Compound & System & lab value & Theory & Cell volume per atom [A^3/atom] \\
\hline
willemite (Zn$_{2}$SiO$_{4}$) & without spin polarization & Zn2SiO4 (R-3): volume 12.46 Å³/atom (diffraction) & r2SCAN meta-GGA & 12.4 \\